| Crystal | Space group | Case | Functional | Remark | Computed energy band gap [eV] | experimental value |
|---|---|---|---|---|---|---|
| Pb₂ZrTiO₆ | Pmm2, no. 25 | +2.25% biaxial strain in the (010) plane | PBEsol | - | 2.31 | - |
| LaCuOSe | P4/nmm | - | AM05 | - | 1.46 | band gap 2.8 eV (direct) |
| SnGeSi₂O₈ | P3, no. 143 | +2.4% biaxial strain in the (0001) plane, other dimensions held | HSE06@PBE | - | 5.30 | - |
| SiGeN₂O | Cc, no. 9 | +1% uniaxial strain along [100] | HSE06@PBE | - | 5.10 | - |
| SnGe₇Si₄ | P3m1, no. 156 | +1% biaxial strain in the (0001) plane | LDA | - | 0.00 | - |
| La₂YScO₆ | Amm2, no. 38 | at 15 GPa | HSE06 | - | 4.90 | - |
| TiSiO4 | C2 | +2% biaxial strain in the (001) plane | HSE06+D3(BJ)-ATM | - | 5.47 | - |
| HfZrO4 | P21/m | - | LDA | - | 4.19 | - |
| SnReSe₂Te₂ | Pm, no. 6 | - | r2SCAN | - | 0.00 | - |
| LiGaCl₄ | C2/m, no. 12 | - | PBE | - | 3.19 | - |
| YSc₂Al₃N₆ | Amm2, no. 38 | - | mBJ | - | 1.80 | - |
| SnO₂ | P3₁21, no. 152 | - | HSEsol | - | 3.01 | SnO2 (P42/mnm): band gap 3.5 eV (n-type electrode) |
| rock salt NaBr | - | -1.2% biaxial strain in the (001) plane | PBEsol | - | 4.10 | unstrained NaBr (Fm-3m): band gap 7.1 eV |
| BiMnO₃ | R3, no. 146 | - | r2SCAN | not the ground state | 0.53 | BiMnO3 (monoclinic distorted perovskite, C2/c): band gap 0.9 eV (powder, soft X-ray emission and absorption) |
| La₂O₂Te | I4/mmm, no. 139 | - | HSE06 | - | 2.89 | - |
| B2 LuAg | - | - | vdW-DF-cx | - | 0.00 | band gap 0 eV (B2 (CsCl type), a metal, no gap) |